First-principles data

trigonal FeCo9Pt2 (P3m1, #156) by HSE (remark: doubtful: the cell isn't fully relaxed) -> electronic density of states near the Fermi level (within about 0.4 eV) 0.298 states/eV per atom, near-E_F spin polarization -18.42 %, largest local magnetic moment (spin contribution) 3.203 μ_B
orthorhombic Ru4Cu (Immm, #71) by PET-OMat-S (machine-learned potential) -> atomic volume 14 Å³/atom
monoclinic Ga4AlN3As2 (Cm, #8) by PET-OMAD-S (machine-learned potential) -> ΔE_f -0.4 eV atom⁻¹
triclinic C24H12Cl4N4O2S8 (P-1, #2), at 1.5 gigapascals by rVV10 -> atomic volume 12 Å³/atom [experiment: C24H12Cl4N4O2S8 (P-1) at ambient pressure: volume = 13.26 Å³/atom (293 K, diffraction)]